DFT results

## In<sub>3</sub>Al<sub>3</sub>P<sub>2</sub>As<sub>4</sub> in No. 156, -1.5% biaxial strain in the (0001) plane
HSE06 results
a-axis lattice constant: 4.047 angstrom
lattice parameter c: 20.40 angstrom
density ρ: 4.517 g/cc
mean NN distance: 2.471 angstrom
min. In–1NN distance: 2.554 angstrom
largest In–ligand distance in the first coordination shell: 2.631 angstrom

## Ta<sub>2</sub>W<sub>3</sub>N<sub>5</sub> in No. 38, at 10 GPa
r2SCAN results
a-axis lattice constant: 2.868 angstrom
lattice parameter b: 2.864 angstrom
lattice parameter c: 24.87 angstrom
density ρ: 15.99 g/cc
mean NN distance: 2.183 angstrom
min. W–1NN distance: 2.169 angstrom

## C<sub>23</sub>H<sub>12</sub>F<sub>3</sub>NO<sub>6</sub>S<sub>4</sub> in No. 2
rVV10 results
a-axis lattice constant: 7.925 angstrom
lattice parameter b: 7.946 angstrom
lattice parameter c: 18.24 angstrom
density ρ: 1.777 g/cc
mean NN distance: 1.266 angstrom
min. O–1NN distance: 1.220 angstrom
observed: a = 7.927, b = 8.443, c = 18.761 Å (single crystal, 300 K, single-crystal X-ray diffraction, on the paper's own axes)

## SrCaNi<sub>4</sub>F<sub>12</sub> in No. 12, +1% biaxial strain in the (001) plane
HSE06 results
a-axis lattice constant: 11.54 angstrom
lattice parameter b: 9.196 angstrom
lattice parameter c: 5.208 angstrom
density ρ: 4.002 g/cc
mean NN distance: 2.047 angstrom
min. F–1NN distance: 1.994 angstrom

## Rb<sub>2</sub>NaMnH<sub>6</sub> in No. 164
PBEsol results
a-axis lattice constant: 5.943 angstrom
lattice parameter c: 5.618 angstrom
density ρ: 2.463 g/cc
mean NN distance: 1.964 angstrom

## Rb<sub>2</sub>SnPbAsBi in No. 156, P3m1 order with 0% unlike pairs
HSE06 results
a-axis lattice constant: 4.453 angstrom
lattice parameter c: 13.45 angstrom
density ρ: 5.613 g/cc
mean NN distance: 3.137 angstrom

## V2Pt3Zn in P4/mmm, +1.6% biaxial strain in the (110) plane
r2SCAN results
a-axis lattice constant: 2.729 angstrom
lattice parameter c: 11.54 angstrom
density ρ: 14.55 g/cc
mean NN distance: 2.679 angstrom
min. Zn–1NN distance: 2.729 angstrom
out-of-plane strain ε<sub>⊥</sub> for the (110) orientation: -1.696 %

## Cs<sub>6</sub>OS<sub>2</sub> in No. 164, at 0.5 GPa
HSE06 results
a-axis lattice constant: 7.970 angstrom
lattice parameter c: 5.923 angstrom
density ρ: 4.472 g/cc
mean NN distance: 2.979 angstrom
average nearest-neighbor distance at the 12-coordinate S site: 3.826 angstrom

## RuCuAl<sub>3</sub> in No. 107
r2SCAN results
a-axis lattice constant: 3.123 angstrom
lattice parameter c: 13.87 angstrom
density ρ: 6.030 g/cc
mean NN distance: 2.555 angstrom
min. Ru–1NN distance: 2.538 angstrom
largest Ru–ligand distance in the first coordination shell: 3.123 angstrom

## LiCa<sub>2</sub>AgCl<sub>6</sub> in No. 146, at 1.5 GPa
HSE06 results
a-axis lattice constant: 6.722 angstrom
lattice parameter c: 18.33 angstrom
density ρ: 2.831 g/cc
mean NN distance: 2.595 angstrom
min. Ag–1NN distance: 2.640 angstrom
largest Ag–ligand distance in the first coordination shell: 2.913 angstrom

## Ru<sub>3</sub>OsTe<sub>4</sub>Se<sub>4</sub> in No. 12
r2SCAN results
a-axis lattice constant: 10.32 angstrom
lattice parameter b: 7.861 angstrom
lattice parameter c: 7.876 angstrom
density ρ: 8.683 g/cc
mean NN distance: 2.540 angstrom
lattice angle β of the conventional cell: 127.8 degrees

## Ba<sub>2</sub>CaTaO<sub>6</sub> in No. 12, -1% biaxial strain in the (001) plane
r2SCAN results
a-axis lattice constant: 10.31 angstrom
lattice parameter b: 5.944 angstrom
lattice parameter c: 6.069 angstrom
density ρ: 6.434 g/cc
mean NN distance: 2.167 angstrom
min. Ta–1NN distance: 1.986 angstrom

## Cu4PbSiS4Se2 in Cm, -1.2% biaxial strain in the (001) plane
r2SCAN results
a-axis lattice constant: 6.567 angstrom
lattice parameter b: 11.45 angstrom
lattice parameter c: 6.694 angstrom
density ρ: 5.357 g/cc
mean NN distance: 2.254 angstrom
min. S–1NN distance: 2.152 angstrom

## CoNiCu4Al4 in Cm, +1% uniaxial strain along [001]
r2SCAN results
a-axis lattice constant: 11.60 angstrom
lattice parameter b: 4.003 angstrom
lattice parameter c: 6.735 angstrom
density ρ: 6.126 g/cc
mean NN distance: 2.403 angstrom
min. Co–1NN distance: 2.420 angstrom

## Ho<sub>2</sub>V<sub>3</sub>Au in No. 194
PBE results
a-axis lattice constant: 5.256 angstrom
lattice parameter c: 9.458 angstrom

## VZnGa in No. 194
PBEsol results
a-axis lattice constant: 4.188 angstrom
lattice parameter c: 5.459 angstrom
density ρ: 7.450 g/cc
mean NN distance: 2.522 angstrom
min. Zn–1NN distance: 2.418 angstrom
largest Zn–ligand distance in the first coordination shell: 2.777 angstrom

## BaCaAl<sub>4</sub>Se<sub>4</sub>Te<sub>4</sub> in No. 21
r2SCAN results
a-axis lattice constant: 6.514 angstrom
lattice parameter b: 11.66 angstrom
lattice parameter c: 11.46 angstrom
density ρ: 4.241 g/cc
mean NN distance: 2.601 angstrom
min. Al–1NN distance: 2.387 angstrom

## Cu<sub>2</sub>TiSeTe<sub>2</sub> in No. 36
r2SCAN results
a-axis lattice constant: 12.74 angstrom
lattice parameter b: 6.446 angstrom
lattice parameter c: 6.296 angstrom
density ρ: 6.539 g/cc
mean NN distance: 2.459 angstrom
min. Te–1NN distance: 2.624 angstrom

## ScInCr<sub>2</sub>O<sub>8</sub> in No. 164
PBEsol results
a-axis lattice constant: 5.560 angstrom
lattice parameter c: 7.091 angstrom
density ρ: 3.427 g/cc
mean NN distance: 1.772 angstrom

## HgP<sub>2</sub> in No. 194, +1% biaxial strain in the (0001) plane
HSE06+D3 results
a-axis lattice constant: 3.280 angstrom
lattice parameter c: 14.84 angstrom
density ρ: 6.309 g/cc
mean NN distance: 2.589 angstrom
min. Hg–1NN distance: 3.280 angstrom
largest Hg–ligand distance in the first coordination shell: 3.638 angstrom

## FeMn<sub>3</sub>Ni<sub>3</sub> in No. 160, +1.6% uniaxial strain along [0001]
r2SCAN results
a-axis lattice constant: 2.435 angstrom
lattice parameter c: 42.75 angstrom
density ρ: 9.006 g/cc
mean NN distance: 2.401 angstrom
min. Fe–1NN distance: 2.362 angstrom
largest Fe–ligand distance in the first coordination shell: 2.522 angstrom

## red lead (Pb<sub>3</sub>O<sub>4</sub>), -2.4% uniaxial strain along [110]
r2SCAN results
a-axis lattice constant: 8.816 angstrom
lattice parameter c: 6.684 angstrom
density ρ: 8.769 g/cc
mean NN distance: 2.192 angstrom
min. Pb–1NN distance: 2.134 angstrom
largest Pb–ligand distance in the first coordination shell: 2.339 angstrom
observed: unstrained Pb3O4 (minium, P42/mbc): a = 8.815, c = 6.565 Å; unstrained Pb3O4 (tetragonal, P42/mbc): density 8.92 g/cm³ (298 K)

## ZrSPo in Pnma, +1% uniaxial strain along [100]
r2SCAN+D3(BJ) results
a-axis lattice constant: 6.693 angstrom
lattice parameter b: 3.852 angstrom
lattice parameter c: 13.28 angstrom
density ρ: 6.445 g/cc
mean NN distance: 2.698 angstrom
min. Zr–1NN distance: 2.539 angstrom

## krypton in No. 225, +1% biaxial strain in the (111) plane
HSE06+D3 results
a-axis lattice constant: 6.050 angstrom
density ρ: 2.513 g/cc
mean NN distance: 4.261 angstrom
min. Kr–1NN distance: 4.261 angstrom
largest Kr–ligand distance in the first coordination shell: 4.295 angstrom
observed: unstrained Kr (fcc, Fm-3m): a = 5.71 Å (92 K); unstrained Kr (solid, Fm-3m): density 3.09 g/cm³ (solidified gas)

## Nb<sub>6</sub>Co<sub>7</sub> μ phase, +1% uniaxial strain along [0001]
PBEsol results
a-axis lattice constant: 4.794 angstrom
lattice parameter c: 25.93 angstrom
density ρ: 9.363 g/cc
mean NN distance: 2.505 angstrom
min. Nb–1NN distance: 2.612 angstrom
largest Nb–ligand distance in the first coordination shell: 3.086 angstrom

## Ag3GeS4 in Pmn21, +1% uniaxial strain along [001]
r2SCAN results
a-axis lattice constant: 7.768 angstrom
lattice parameter b: 6.836 angstrom
lattice parameter c: 6.721 angstrom
density ρ: 4.881 g/cc
mean NN distance: 2.334 angstrom
min. Ge–1NN distance: 2.230 angstrom

## YLuN<sub>2</sub> in No. 164, +1.2% biaxial strain in the (0001) plane
HSE06 results
a-axis lattice constant: 3.452 angstrom
lattice parameter c: 16.63 angstrom
density ρ: 8.476 g/cc
mean NN distance: 2.425 angstrom
min. Y–1NN distance: 2.438 angstrom
largest Y–ligand distance in the first coordination shell: 2.440 angstrom

## NpNi<sub>2</sub>Ge<sub>2</sub> in No. 139
PBEsol results
remark: not the ground state
a-axis lattice constant: 3.985 angstrom

## MnFeCo2Ni4 in Pmm2, -3% biaxial strain in the (001) plane
r2SCAN results
a-axis lattice constant: 3.405 angstrom
lattice parameter b: 3.460 angstrom
lattice parameter c: 7.386 angstrom
density ρ: 8.844 g/cc
mean NN distance: 2.427 angstrom
min. Mn–1NN distance: 2.427 angstrom

## TaW<sub>2</sub>S<sub>6</sub> in No. 8
r2SCAN+D3(BJ) results
a-axis lattice constant: 12.27 angstrom
lattice parameter b: 3.230 angstrom
lattice parameter c: 9.616 angstrom
density ρ: 7.477 g/cc
mean NN distance: 2.411 angstrom
lattice angle β of the conventional cell: 120.3 degrees

## Cd<sub>3</sub>Hg<sub>2</sub>ZnTe<sub>6</sub> in No. 156
HSE06 results
a-axis lattice constant: 4.584 angstrom
lattice parameter c: 22.62 angstrom
density ρ: 6.330 g/cc
mean NN distance: 2.796 angstrom
min. Te–1NN distance: 2.674 angstrom
largest Te–ligand distance in the first coordination shell: 2.846 angstrom

## TiPt<sub>2</sub>Se<sub>3</sub>Te<sub>3</sub> in No. 157, +2.4% biaxial strain in the (0001) plane
r2SCAN+D3(BJ) results
a-axis lattice constant: 6.701 angstrom
lattice parameter c: 5.682 angstrom
density ρ: 7.948 g/cc
mean NN distance: 2.580 angstrom
min. Te–1NN distance: 2.664 angstrom
largest Te–ligand distance in the first coordination shell: 2.838 angstrom